Computed values

Crystal, Space group, System, Method, Remark, Highest optical phonon frequency at Γ [cm⁻¹], expt.
spinel Si3N4, -, +1% biaxial strain in the (111) plane, DFT (PBEsol), without LO-TO splitting, 931, unstrained Si3N4 (P63/m): highest zone-centre phonon = 1047 cm⁻¹ (Raman)
Cd2Zn5S5Te2, "R3m, #160", -, PET-OMat-S (machine-learned potential), without LO-TO splitting, 315, -
Ag2Fe2SeTe3, C2, -, DFT (PBEsol), not the ground state; without LO-TO splitting, 281, -
SnGeSi, "C2/m, #12", -, DFT (r2SCAN), without LO-TO splitting, 426, -
Cu5Ge, "R32, #155", -, hybrid DFT (HSE06), without LO-TO splitting, 227, -
LaInF6, "Fm-3m, #225", -, hybrid DFT (HSE06), without LO-TO splitting, 589, -
beta-PbO2, -, +1.5% biaxial strain in the (110) plane, SG4, without LO-TO splitting, 591, unstrained PbO2 (P42/mnm): highest zone-centre phonon = 653 cm⁻¹ (Raman)
LiHfPtTl, "F-43m, #216", -, DFT (PBEsol), without LO-TO splitting, 359, -
NiAs-type ScTe, -, +2% uniaxial strain along [1-100], DFT (r2SCAN), without LO-TO splitting, 209, -
C11b Cr2Al, "I4/mmm, #139", +2% uniaxial strain along [100], PET-OMat-S (machine-learned potential), without LO-TO splitting, 368, -
Ti2RuZn, P4/mmm, +1% uniaxial strain along [001], DFT (PBEsol), without LO-TO splitting, 306, -
CdZnSe2, Pmc21, -, SG4, without LO-TO splitting, 219, -
LaBrI2, "Cmcm, #63", -3% biaxial strain in the (010) plane, r2SCAN+D3(BJ), without LO-TO splitting, 172, -
Sr3As2, "P-3m1, #164", -, PET-OMAD-S (machine-learned potential), without LO-TO splitting, 160, -
Be2PbZnTe4, "P3m1, #156", on the lattice of Be2HgZnTe4, SevenNet-0 (machine-learned potential), without LO-TO splitting, 455, -
Li2TlPO4, "I-42m, #121", -, DFT (PBEsol), without LO-TO splitting, 955, -
NiAs-type AlAs, "P63/mmc, #194", -, DFT (r2SCAN), without LO-TO splitting, 412, "AlAs (zinc blende, F-43m): highest zone-centre phonon = 363 cm⁻¹ (Raman)"
La2Ru4ZnSn3, "P-4m2, #115", on the lattice of La2Ru4ZnGe3, DFT (PBEsol), without LO-TO splitting, 313, -
ZrAgCu4, F-43m, -, DFT (PBEsol), without LO-TO splitting, 333, -
ScAgCuZn, "F-43m, #216", -, HSEsol, without LO-TO splitting, 244, -
BaAlIn3, "I4mm, #107", -, DFT (PBEsol), without LO-TO splitting, 285, -
ScZrRuCo, P4mm, "+2.4% biaxial strain in the (100) plane, other dimensions held", PET-OMat-S (machine-learned potential), without LO-TO splitting, 274, -
Pt3Cu, "I4/mmm, #139", on the lattice of Co3Cu, DFT (r2SCAN), without LO-TO splitting, 360, -
SiGeO4, "P21212, #18", -, DFT (r2SCAN), without LO-TO splitting, 873, -